Simulation summary

Task: estimate the LDA result for CV2 in P-3m1, trigonal (-1.2% uniaxial strain along [11-20]) (remark: without LO-TO splitting).
Answer: top zone-centre optical mode 726 cm⁻¹

Task: estimate the PBEsol result for HfZrNb2V4Ge4 in I4mm.
Answer: bulk modulus 181 GPa

Q: What does WC give for InBN2 in P-4m2, tetragonal?
A: The electron band mass is 0.15 m₀.

Q: What does LDA give for Rh5Zn in P4/mmm (+0.8% biaxial strain in the (001) plane)?
A: The volume per atom is 13.3 Å³ per atom.

Task: estimate the r²SCAN result for wurtzite AlAs (+2.4% uniaxial strain along [0001]) (remark: without LO-TO splitting).
Answer: top zone-centre optical mode 354 cm⁻¹
In experiments on unstrained AlAs (zinc blende, F-43m), the highest zone-centre phonon is 363 cm⁻¹ (Raman).

Q: What does r2SCAN+SOC give for Mg3Rh2Ba in P6/mmm, hexagonal?
A: The ΔEf is -0.27 eV atom⁻¹.

Task: estimate the PBEsol+DMFT result for SnCoCu2S4 in I-42m, tetragonal (remark: not the ground state).
Answer: largest screened d-shell local moment in the paramagnetic phase 2.790 μB and maximum equal-time d-shell moment 2.845 μB

Task: estimate the EAM (force field) result for NiPtCo4 in P6/mmm, hexagonal (at 12 GPa).
Answer: volume per atom 10.9 Å³ per atom

Q: What does MACE-MPA-0+D3(BJ) (machine-learned potential) give for PtK2As2 in Cmcm, orthorhombic (remark: doubtful: it relaxed to a cell whose proportions differ from the given one's by over 8%; without LO-TO splitting)?
A: The top zone-centre optical mode is 255 cm⁻¹.

Q: What does r²SCAN give for NbZrN2 in P-6, hexagonal (on the lattice of ZrWN2)?
A: The e-ph resistivity at 300 K (I ∥ ab) is 111.5 μΩ·cm, the phonon-limited resistivity along the c axis at 300 K is 59.35 μΩ·cm, the e-ph coupling constant is 0.557 and the electron mean free path at 300 K is 3.219 nm.

Q: What does r2SCAN+D4 give for Mg2Cd2S3Se in Pmm2, orthorhombic (at 3 GPa)?
A: The computed direct band gap is 2.498 eV.

Task: estimate the TPSSh result for GaIn2LuN4 in P3m1, trigonal.
Answer: computed energy gap 1.23 eV